DFT results

ScAlB2N4 (space group Pm), -2% uniaxial strain along [001] / r2SCAN0 / theoretical band gap 4.36 eV
SnS, atomically thin sheet, both in-plane lattice constants changed by +0.75% / DFT (LDA) / theoretical band gap 1.27 eV
CuZnS2 (space group No. 115) / PBE+D3(BJ) / theoretical band gap 0.00 eV
Cd4SSeTe2 (space group No. 6), (001) plane strained biaxially by +3% / B3PW91 (remark: doubtful: the step to a band edge, which was taken from another method's bands, may not hold here) / theoretical band gap 0.78 eV
GeSi6C7 (space group No. 160), under uniaxial strain of +1% in the [11-20] direction, other dimensions fixed / DFT-PBEsol / theoretical band gap 1.51 eV
ScSnSbTe4, atomically thin sheet / DFT-HSE06 / theoretical band gap 0.73 eV
GaAl2Sb2As (space group No. 156) / r2SCANh / theoretical band gap 0.39 eV
cubic KTaO3, (001) plane strained biaxially by -3% / PW91 / theoretical band gap 2.28 eV; vs experiment: unstrained KTaO3 (Pm-3m): band gap = 3.6 eV (powder, diffuse reflectance absorption spectroscopy)